According to hybrid DFT (HSE06), VMoN (P4/nmm) (remark: without LO-TO splitting) has a highest-frequency Γ mode without LO–TO splitting of 655 cm-1. Experiment gives unstrained NbLiO3 (R-3) a highest zone-centre phonon of 738 cm⁻¹ (powder, Raman scattering). According to DFT-PBEsol, ilmenite-type NbLiO3 (R-3, no. 148) (under biaxial strain of -1% in the (11-20) plane) (remark: without LO-TO splitting) has a highest-frequency Γ mode without LO–TO splitting of 776 cm-1. At the DFT-PBEsol level, tetragonal PbBaO3 (under biaxial strain of -2% in the (100) plane) (remark: without LO-TO splitting) shows a highest-frequency Γ mode without LO–TO splitting of 634 cm-1. At the DFT-PBEsol level, B7NP6 (I-4m2) (-1.2% uniaxial strain along [001]) (remark: without LO-TO splitting) shows a highest-frequency Γ mode without LO–TO splitting of 865 cm-1.